DFT results

Task: estimate the HSEsol result for the (1 0 0) Hf₆MoAl surface (I4/mmm) (slab thickness = 4.5 Å).
Answer: calculated band gap 0.00 eV

Task: estimate the HSEsol result for the (0 1 0) ordered Mg₀.₅Hg₀.₅S surface (Pmc2₁) (slab thickness = 14.0 Å).
Answer: calculated band gap 2.35 eV

Q: What does HSE06 give for the (0001) surface of FeCo3Ni3 (P63/m) (10.0 Å film)?
A: The calculated band gap is 0.00 eV.

Task: estimate the HSE06 result for Ru₂Ni₂Cu (I4/mmm).
Answer: calculated band gap 0.00 eV

Q: What does r2SCAN+SOC give for Ti₃In (Pm3̄m)?
A: The calculated band gap is 0.00 eV.

Task: estimate the HSE06 result for the (101̄1) Zr₃O₂ surface (R3̄c) (slab thickness = 6.9 Å).
Answer: calculated band gap 0.00 eV

Task: estimate the GW (G0W0 from r2SCAN) result for Li₁₀CuAgO₈ (C2/m).
Answer: calculated band gap 3.56 eV

Task: estimate the HSE06 result for the (10-10) surface of V6Au (R-3) (16.1 Å film).
Answer: calculated band gap 0.00 eV

Task: estimate the optB88-vdW result for Li₂SnO₃ (Cmc2₁).
Answer: calculated band gap 2.40 eV

Task: estimate the HSE06 result for the (1 0 0) Pd₃Au surface (I4/mmm) (slab thickness = 9.8 Å).
Answer: calculated band gap 0.00 eV

Task: estimate the HSE06 result for the (10-10) surface of KBiS2 (P-3m1) (14.0 Å film).
Answer: calculated band gap 2.24 eV
In the lab, bulk KBiS2 (R-3m) shows a band gap of 1.55 eV (powder, diffuse reflectance).

Q: What does PBEsol give for Al₂NP (R3m)?
A: The calculated band gap is 0.00 eV.